Simulation summary

| Formula | Symmetry | Theory | Remark | Result | measured |
|---|---|---|---|---|---|
| MnFe2Ge3 | #65 | r2SCAN | - | largest local moment 2.50 μB; magnetization 0.00 T; abs((N_↑ − N_↓)/(N_↑ + N_↓)) at EF 0.00 %; ferromagnetic stabilization energy relative to the lowest competing magnetic order -8 meV per magnetic atom | - |
| MgCr2S4 (magnesium thiochromite) | #227 | r2SCAN | - | largest local moment 2.80 μB; magnetization 0.53 T; ferromagnetic stabilization energy relative to the lowest competing magnetic order 8 meV per magnetic atom | - |
| MnCo2Ga3 | P4/mmm | r2SCAN | - | largest local moment 3.33 μB; magnetization 0.00 T; abs((N_↑ − N_↓)/(N_↑ + N_↓)) at EF 0.00 %; ferromagnetic stabilization energy relative to the lowest competing magnetic order -9 meV per magnetic atom | - |
| Ti3Co2Zn3 | #166 | r2SCAN | the magnetic order is undecided | largest local moment 1.54 μB; magnetization 0.00 T; abs((N_↑ − N_↓)/(N_↑ + N_↓)) at EF 0.00 %; ferromagnetic stabilization energy relative to the lowest competing magnetic order -3 meV per magnetic atom | - |
| Zr2Co6B | Fm-3m | r2SCAN | - | largest local moment 0.71 μB; magnetization 0.31 T; abs((N_↑ − N_↓)/(N_↑ + N_↓)) at EF 85 %; ferromagnetic stabilization energy relative to the lowest competing magnetic order 17 meV per magnetic atom | - |
| Heusler Co2TiSn | Fm-3m | r2SCAN+rVV10 | - | largest local moment 1.24 μB; magnetization 0.42 T; abs((N_↑ − N_↓)/(N_↑ + N_↓)) at EF 100 %; ferromagnetic stabilization energy relative to the lowest competing magnetic order 124 meV per magnetic atom | ordered moment = 1.03 μB (for Co, Moment per Co), saturation moment per atom = 0.48 μB |
| pyrochlore Lu2Ru2O7 | - | r2SCAN | the magnetic order is undecided | largest local moment 1.18 μB; magnetization 0.00 T | - |
| MnZrO3 | #161 | r2SCANh | - | largest local moment 4.15 μB; magnetization 0.00 T; ferromagnetic stabilization energy relative to the lowest competing magnetic order -34 meV per magnetic atom | - |
| Sr2AgCoN2 | #47 | r2SCAN | - | largest local moment 1.41 μB; magnetization 0.00 T; ferromagnetic stabilization energy relative to the lowest competing magnetic order -431 meV per magnetic atom | - |
| Ba2Cu2CoO2S2 | #139 | r2SCAN | - | largest local moment 2.38 μB; magnetization 0.00 T | ordered moment = 4.45 μB (for Co, powder neutron diffraction) |
| CoRhAs | #62 | r2SCAN | - | largest local moment 0.85 μB; magnetization 0.25 T; abs((N_↑ − N_↓)/(N_↑ + N_↓)) at EF 48 %; ferromagnetic stabilization energy relative to the lowest competing magnetic order 7 meV per magnetic atom | - |
| Sc3HfO | #123 | r2SCAN+rVV10 | - | largest local moment 0.91 μB; magnetization 0.00 T; abs((N_↑ − N_↓)/(N_↑ + N_↓)) at EF 0.00 %; ferromagnetic stabilization energy relative to the lowest competing magnetic order -62 meV per magnetic atom | - |
| Sr3GaWO7 | #107 | r2SCAN+U | - | largest local moment 0.35 μB; magnetization 0.00 T; ferromagnetic stabilization energy relative to the lowest competing magnetic order -203 meV per magnetic atom | - |
| Tc2CoSn3 | #65 | r2SCAN | - | largest local moment 1.48 μB; magnetization 0.00 T; abs((N_↑ − N_↓)/(N_↑ + N_↓)) at EF 0.00 %; ferromagnetic stabilization energy relative to the lowest competing magnetic order -80 meV per magnetic atom | - |
| Sc2NH | #156 | r2SCAN+rVV10 | the magnetic order is undecided | largest local moment 0.13 μB; magnetization 0.16 T; abs((N_↑ − N_↓)/(N_↑ + N_↓)) at EF 12 % | - |
| YZr2Bi | #63 | r2SCAN | the magnetic order is undecided | largest local moment 0.09 μB; magnetization 0.03 T; abs((N_↑ − N_↓)/(N_↑ + N_↓)) at EF 26 %; ferromagnetic stabilization energy relative to the lowest competing magnetic order 1 meV per magnetic atom | - |